DFT results

Q: What does r²SCAN+D3(BJ)-ATM give for a neutral vacant S site (site 1 of 6) in triclinic CdZn₇S₆Se₂ (space group P1) (32-atom supercell, referenced to the pure elements) (remark: doubtful: it includes the strain energy of another functional's geometry)?
A: The formation enthalpy is 3.6 eV.

Task: estimate the PBEsol result for monoclinic Al₄Ga₂PN₅ (space group C2) (remark: doubtful: the gap is so narrow that the bands may be inverted).
Answer: hole effective mass (harmonic mean over directions) 0.383 m₀

Task: estimate the PBEsol+SOC result for a hexagonal UCuGa(101̄0) slab (space group P6₃/mmc) (thickness t = 11.9 Å).
Answer: specific surface energy 1.5 J/m2

Task: estimate the HSE06 result for Si on the Ga site (next to 8 Ga and 4 Nb) in tetragonal TiNbGa₆ (space group P4/mmm) (1 of 24 replaced) (remark: doubtful: it includes the strain energy of another functional's geometry).
Answer: energy of substitution 0.3 eV

Task: estimate the r²SCAN+SOC result for rhombohedral KIrSe₂ (space group R3̄m) (remark: doubtful: it includes the strain energy of another functional's geometry).
Answer: E_form -0.8 eV per atom

Q: What does HISS+SOC give for an orthorhombic BeGeN₂(010) slab (space group Pna2₁) (thickness t = 5.9 Å)?
A: The computed minimum vertical band gap is 4.556 eV.
In the lab, bulk BeGeN2 (Pmc21) shows a band gap of 4.9 eV (powder, diffuse reflectance).

Task: estimate the LDA result for the (110) surface of Mg2Sc2Co (space group I4/mmm) (8.8 Å film).
Answer: magnetization M 0.0 μB/atom

Q: What does HSE06 give for trigonal Pd₂SnSe₃ (space group P3̄m1) (remark: doubtful: it includes the strain energy of another functional's geometry)?
A: The E_form is -0.4 eV per atom.

Q: What does r2SCAN give for Bi on the Te site in a sheet of Te₂As₂Se (1 of 24 replaced) (remark: doubtful)?
A: The vacuum work function is 5.1 eV.

Q: What does PBEsol give for Mn on the Fe site (4-fold site) in tetragonal UFe₂P₂ (space group P4/nmm) (12.5% Mn substitution)?
A: The total magnetic moment per cell is 0.000 μB and the maximum spin magnetic moment on a single atom is 0.000 μB.

Task: estimate the vdW-DF2 result for tetragonal ZrIrIn₅ (space group P4/mmm).
Answer: density of states within about 0.4 eV of the Fermi energy 0.455 states/eV per atom

Q: What does Hartree-Fock give for Cs on the Rb site in cubic RbUO₃ (space group Pm3̄m) (1 of 8 replaced)?
A: The total magnetic moment per cell is 8 μB and the maximum spin magnetic moment on a single atom is 0.908 μB.

Q: What does HSE06 give for neutral antisite Ga on the Sb sublattice (site 2 of 6) in monoclinic Ga₅AlSb₆ (space group Pm) (calculated in a cell of 24 atoms)?
A: The computed maximum bandgap in the neighbourhood of the Fermi energy is 0.590 eV and the computed energy separation between the highest filled and lowest empty states is 0.000 eV.

Q: What does r2SCAN give for C on the O site in rhombohedral Y₃ScO (space group R3̄m) (1 of 7 replaced)?
A: The a-axis lattice constant is 6.926 Å, the length of lattice vector c is 8.477 Å, the ⟨d_NN⟩ (dopant site, 6-fold coordination) is 2.472 Å and the volumetric strain based on volume per atom is 1.263 %.

Q: What does MACE-MPA-0 (machine-learned potential) give for Ru on the Fe site in tetragonal TiFePt₂ (space group P4/mmm) (1 of 8 replaced)?
A: The energy of substitution is -0.1 eV.

Task: estimate the r2SCAN result for Pt on the Pd site (8-fold site) in tetragonal Pd₄CuIn₃ (space group P4/mmm) (1 of 16 replaced).
Answer: density of states within about 0.4 eV of the Fermi energy 0.314 states/eV per atom